First-principles data

Task: estimate the LAK result for TlSe (I4/mcm) (remark: doubtful: the k-points may have missed a band edge, or a crossing of bands).
Answer: calculated band gap 0.25 eV
Experiment gives it a band gap of 0.74 eV (298 K).

Task: estimate the HSE result for a sheet of Hf2TiS6 (C2/m) (2 layers).
Answer: calculated band gap 1.42 eV

Q: What does LDA give for tetragonal Cu2NI(100) surface (I-4m2) (slab thickness = 3.5 Å)?
A: The calculated band gap is 0.00 eV.

Q: What does HSE03 give for CuGaW2O8 (C2/c)?
A: The calculated band gap is 1.42 eV.

Q: What does GGA-PBE give for monoclinic Li3Cu2Cl5 (C2/m)?
A: The calculated band gap is 1.83 eV.

Task: estimate the GGA-PBE result for rhombohedral Al5P4As(11-20) surface (R3m) (slab thickness = 5.9 Å).
Answer: calculated band gap 0.39 eV

Q: What does RPBE give for a (001) thin film of indium monotelluride (roughly 9 Å in thickness, outermost In sites occupied by Zn)?
A: The calculated band gap is 0.00 eV.

Task: estimate the optB88-vdW result for a sheet of MoReS4 (Pmma) (1 layer).
Answer: calculated band gap 0.00 eV

Q: What does HSE06@PBE give for orthorhombic AgTlTe(010) surface (Pnma) (slab thickness = 9.9 Å) (remark: doubtful: the cells may differ in a second way, such as a distortion that only some of them made, so their differences needn't come from the stated change)?
A: The calculated band gap is 1.81 eV.

Q: What does GGA-PBE give for the (001) surface of Ru (Fm-3m) (13.1 Å film)?
A: The calculated band gap is 0.00 eV.
Measurements on bulk Ru (P63/mmc) find a band gap of 0 eV (a metal, no gap).

Task: estimate the RPBE result for trigonal TiMoC(11-20) surface (P3m1) (slab thickness = 7.5 Å).
Answer: calculated band gap 0.00 eV

Task: estimate the HSE06@PBE result for zinc-blende SiGe(110) surface (6.0 Å film with H-terminated surfaces).
Answer: calculated band gap 2.17 eV
Experimentally, Si0.5Ge0.5 (alloy, amorphous) has an optical gap of 1.43 eV (film, hydrogenated a-Si,Ge:H, about 50 at.% Ge, magnetron sputtered, Tauc plot).